Q: What does GGA-PBEsol give for the (11-20) surface of VN in P63mc (5.9 Å film)?
A: The ionization energy is 4.51 eV.

Q: What does HSE06@PBE give for the (111) surface of Cs2SnI6 in Fm-3m (13.9 Å film)?
A: The ionization energy is 6.36 eV.
Measurements on Cs2SnI6 (Fm-3m) find an ionisation energy of 5.94 eV (powder, 300 K, UPS).

Q: What does GGA-PBEsol give for a tantalum pentoxide(0 1 0) slab in Cmmm (d_slab = 13.1 Å)?
A: The ionization energy is 5.67 eV.

Q: What does LDA give for the (11-20) surface of Cs6O2ICl in P-6m2 (8.1 Å film)?
A: The ionization energy is 2.59 eV.

Q: What does RPBE give for the (11-20) surface of Mg2HgZnTe4 in R3m (6.9 Å film)?
A: The ionization energy is 5.26 eV.

Task: estimate the LDA result for a (0001) slab of NaMo3S3 (sodium molybdenum sulfide) in P63/m (d_slab = 8.9 Å).
Answer: ionization energy 4.78 eV

Q: What does rev-vdW-DF2 give for an InBP2(11-20) slab in R3m (d_slab = 3.7 Å)?
A: The ionization energy is 5.57 eV.

Task: estimate the r²SCAN result for the (10-10) surface of InAlO3 in P63/mmc (11.3 Å film).
Answer: ionization energy 5.74 eV

Q: What does r²SCAN give for an ordered PbS0.5Se0.5(11-20) slab in R-3m (d_slab = 4.3 Å)?
A: The ionization energy is 4.96 eV.

Q: What does r²SCAN+rVV10 give for the (11-20) surface of Ge2SiC in P3m1 (7.1 Å film)?
A: The ionization energy is 4.84 eV.

Task: estimate the GGA-PBEsol result for the (100) surface of SiGeO4 in P21 (4.4 Å film).
Answer: ionization energy 8.38 eV

Task: estimate the LDA result for Se substituting for Cl in a sheet of AlCl3 (under +1% of biaxial strain in its plane, 16.7% Se) (remark: doubtful).
Answer: ionization energy 6.74 eV